First-principles data

hexagonal BaSn2 intermetallic [P63mc, hexagonal]
functional: DFT-r2SCAN
average volume per atom: 37.8 A^3/atom
experimental value: BaSn2 (P-3m1): volume 34.65 Å³/atom (293 K, diffraction)

monoclinic cesium iron oxide Cs2FeO4 [C2/m, monoclinic]
functional: r2SCAN+U
total magnetic moment per atom: 0.00 μB per atom

IrS2 [Pnma]
functional: DFT-r2SCAN
enthalpy of formation: -0.52 eV/atom
experimental value: formation enthalpy -0.4768 eV/atom

full-Heusler LiRhGa2
functional: isotropic Eliashberg theory in PBEsol
isotropic Migdal–Eliashberg critical temperature: 3.5 K
experimental value: superconducting temperature 2.4 K (by heat capacity and magnetic susceptibility, on a polycrystal)

tetragonal lanthanum lead nitride La5Pb3N [I4/mcm, tetragonal]
functional: DFT-PBE
average volume per atom: 32.1 A^3/atom

RbBiW2O8 [P-3m1]
functional: DFT-HSE06
computed smallest valence-to-conduction band separation at the same k-point: 5.24 eV
ρ_calc: 5.14 g/cm^3
decomposition energy (negative if stable): 12 meV per atom

tetragonal titanium iron gallium arsenide Ti2Fe4GaAs [P4/mmm, tetragonal]
functional: DFT-r2SCAN
enthalpy of formation: -0.25 eV/atom

triclinic cobalt oxide Co2O3 [P-1, triclinic]
functional: r2SCAN+U
maximum local magnetic moment: 2.93 μB
μ_0M_s: 1.01 T

BaSrP4N8 [Imm2]
functional: DFT-r2SCAN
shear elastic modulus: 101 GPa
elastic modulus: 245 GPa

Al17Mo4S32 [Cmm2]
functional: DFT-r2SCAN
remark: the magnetic order is undecided
maximum local magnetic moment: 0.19 μB
μ_0M_s: 0.01 T

tetragonal uranium rhodium germanide URh2Ge2 [P4/nmm, tetragonal]
functional: DFT-r2SCAN
enthalpy of formation: -0.71 eV/atom

η-MgZn2 [P63/mmc, hexagonal]
functional: DFT-PBE
enthalpy of formation: -0.14 eV/atom
experimental value: formation enthalpy -41.4 kJ/mol (298 K, acid solution calorimetry)

orthorhombic rubidium fluoride RbF [Amm2, orthorhombic]
functional: DFT-HSE06
computed bandgap energy: 8.08 eV
experimental value: RbF (phase not stated): band gap 10.3 eV (single crystal, direct)

orthorhombic VOBr [Pmmn, orthorhombic]
functional: r2SCAN+rVV10
maximum local magnetic moment: 1.49 μB
μ_0M_s: 0.00 T
energy advantage of parallel spin alignment over the best alternative arrangement: -14 meV per magnetic atom

monoclinic lithium scandium sulfide LiScS2 [Pm, monoclinic]
functional: DFT-HSE06
computed bandgap energy: 2.13 eV

monoclinic (C4H8O2)(Cl2) [C2/m, monoclinic]
functional: DFT-r2SCAN
computed bandgap energy: 2.45 eV

tetragonal cobalt iridium oxide CoIrO4 [P-421m, tetragonal]
functional: DFT-PBE
average volume per atom: 9.9 A^3/atom

V2SiO7 [I-4]
functional: DFT-PBE
ρ_calc: 1.34 g/cm^3
decomposition energy (negative if stable): 46 meV per atom
crystal binding energy relative to isolated atoms: 6.12 eV/atom

orthorhombic potassium platinum phosphide K2PtP2 [Cmcm, orthorhombic]
functional: DFT-HSE06
computed smallest valence-to-conduction band separation at the same k-point: 1.26 eV

trigonal cesium nickel antimonide Cs2NiSb2 [P3121, trigonal]
functional: DFT-r2SCAN
average volume per atom: 48.2 A^3/atom

hexagonal LiBaBi intermetallic [P63/mmc, hexagonal]
functional: DFT-PBE
computed bandgap energy: 0.62 eV

LiMg2Cu3 [Cmmm]
functional: DFT-r2SCAN
enthalpy of formation: 0.00 eV/atom

monoclinic cobalt scandium fluoride Co2Sc3F15 [Pm, monoclinic]
functional: r2SCAN+U
total magnetic moment per atom: 0.00 μB per atom

hexagonal thallium nickel fluoride TlNiF3 [P63/mmc, hexagonal]
functional: DFT-PBE
maximum local magnetic moment: 1.63 μB
μ_0M_s: 0.00 T
energy advantage of parallel spin alignment over the best alternative arrangement: -1 meV per magnetic atom
experimental value: TlNiF3 (6H, P63/mmc): saturation moment per atom 0.084 μB (77 K)